Ba2CaB2Se4O2 (space group P-1) by PBEsol => average electron effective mass 0.79 m0
AuB (space group P4/nmm), on the lattice of IrB by PBEsol => density of states within about 0.2 eV of the Fermi energy 0.318 states/eV per atom, isotropically averaged Drude plasma energy 6.188 eV, ab-plane unscreened plasma frequency 5.285 eV, c-axis Drude plasma frequency 7.681 eV, direction-averaged ρλ 9.685 10⁻¹⁶ Ω m², ab-plane ρ × λ 14.63 10⁻¹⁶ Ω m²
Y4AlGaSi4 (space group C2/m) by r2SCAN => enthalpy of formation -0.78 eV atom⁻¹
BaP (space group Immm) by r2SCAN => mass density 3.966 g/cm^3, average nearest-neighbour interatomic distance 2.755 angstrom, lattice parameter a 4.806 angstrom, unit-cell edge length b 7.073 angstrom, lattice parameter c 8.292 angstrom, mean bond length between the Ba site and its 7 nearest neighbours 3.361 angstrom
HfNb3CN3 (space group P3m1), with the lattice vectors of HfZr3CN3 by PBEsol+DMFT => largest persistent d-electron local moment in the paramagnet 0.089 μB, maximum short-time (τ = 0) d-shell moment 1.634 μB, quasiparticle mass renormalization 1.064
MgZn2O3 (space group I4/mmm), biaxial ε∥ = +0.8%, (001) plane by HSE06 => calculated band gap 3.33 eV; vs expt.: MgZn2O3 (alloy, P63mc): band gap = 3.99 eV (film, optical transmission)
CsRbH2Se2 (space group Pm) by PBEsol => volume 30.5 Å³ per atom
SnPbGe2Te6 (space group P312) by rVV10 => density of states within about 0.2 eV of the Fermi energy 0.474 states/eV per atom
3R-tungsten disulphide, +4.5% equibiaxial strain in (0001), other strain components zero by HSE12s => calculated band gap 0.64 eV; vs expt.: unstrained WS2 (3R, R3m): optical gap = 2.07 eV
ZrTi2S3H3Br3 (space group Cm) by HSE06+D3 => volume 16.4 Å³ per atom
HfTi2S5Se (space group P3m1), with the lattice vectors of HfZr2S5Se by PBEsol+DMFT => largest persistent d-electron local moment in the paramagnet 0.000 μB, maximum short-time (τ = 0) d-shell moment 1.427 μB
HfTa3Nb2Au2 (space group I4mm) by PET-OMat-S (machine-learned potential) => S-wave velocity of the polycrystalline material 1.766 km s⁻¹, Debye temperature from elastic constants 224.1 K
Zn4Se3Te (space group Cm) by TPSS (remark: doubtful: it includes the strain energy of another functional's geometry) => enthalpy of formation -0.59 eV atom⁻¹
BaAuO2 (space group P63/mmc), [0001], [11-20] shear strain component = +1.12% by PBEsol (remark: without LO-TO splitting) => highest phonon wavenumber at q = 0 (without LO–TO splitting) 692 1/cm
NbMo (space group Cmmm) by CHGNet 0.3.0 (machine-learned potential) => volume 17.0 Å³ per atom
ZrVRu2 (space group P4/mmm) by HISS => total magnetic moment per atom 0.30 Bohr magnetons per atom
CoPdCu2N (space group P4/mmm), biaxial ε∥ = -4.5%, (001) plane by PBEsol+DMFT => calculated band gap 0.00 eV
BaSr2CaS4 (space group Cmmm) by PBEsol => hole eff. mass (directional harmonic avg.) 0.508 m0, shear modulus (VRH average) 32.71 GPa, VRH Young's modulus 81.36 GPa, highest Γ-point phonon frequency of the simulation cell 245.0 1/cm, formation energy referenced to the Cmmm phases of Sr3CaS4 and Ba3CaS4 -2.796 meV/atom, Poisson's ratio from the Hill-averaged bulk and shear moduli 0.244
Cd4STe3 (space group Amm2) by PBEsol => lowest optical phonon frequency at Γ (imaginary shown as negative) 25.58 1/cm, orientation-averaged phonon thermal conductivity at 300 K 3.523 W/m·K, directionally averaged lattice thermal conductivity at 300 K without isotope scattering 3.565 W/m·K
CsHO (space group Cmc21), with the lattice vectors of RbHO by PBEsol => lowest optical phonon frequency at Γ (imaginary shown as negative) 79.86 1/cm, average high-frequency dielectric constant 3.454, isotropically averaged refractive index n(λ → ∞) 1.859
Ga2Al2PSb3 (space group Pmm2) by r2SCAN+D3(BJ)-ATM => volume 26.4 Å³ per atom
PbGe7 (space group P3m1) by r2SCAN (remark: without LO-TO splitting) => highest phonon wavenumber at q = 0 (without LO–TO splitting) 275 1/cm
SrHfAu2 (space group P4/mmm) by LDA => density of states within about 0.2 eV of the Fermi energy 0.765 states/eV per atom
LaTi2Ir3 (space group P4/mmm) by PBEsol => lowest optical phonon frequency at Γ (imaginary shown as negative) 71.67 1/cm
CsNaPdH2 (space group I4mm), biaxial ε∥ = +1.5%, (001) plane by PBEsol (remark: doubtful) => average high-frequency dielectric constant 7.876, isotropically averaged refractive index n(λ → ∞) 2.807
SrPtZn2 (space group R-3m) by PET-OMat-S (machine-learned potential) (remark: without LO-TO splitting) => highest phonon wavenumber at q = 0 (without LO–TO splitting) 177 1/cm
Ba2CuAu (space group R3m) by PET-OMat-S (machine-learned potential) => bulk elastic modulus 10 GPa
CdZn3TeSe3 (space group Pm) by MACE-MPA-0 (machine-learned potential) => enthalpy of formation -0.63 eV atom⁻¹
CsK2InCl6 (space group R3), biaxial ε∥ = -2%, (0001) plane by r2SCAN => lowest optical phonon frequency at Γ (imaginary shown as negative) 37.02 1/cm, average high-frequency dielectric constant 2.414, isotropically averaged refractive index n(λ → ∞) 1.554, ne − no 0.000
ScSnTe3 (space group P-31m) by PET-OMat-S+D3(BJ) (machine-learned potential) => enthalpy of formation -0.64 eV atom⁻¹
CuSnF6 (space group P-1), under uniaxial strain of -4.5% in the [010] direction, other dimensions fixed by PBEsol => total magnetic moment per atom 0.12 Bohr magnetons per atom
TiSi3C4 (space group Amm2), biaxial ε∥ = -1%, (001) plane by HSE06 => calculated min. direct gap 2.545 eV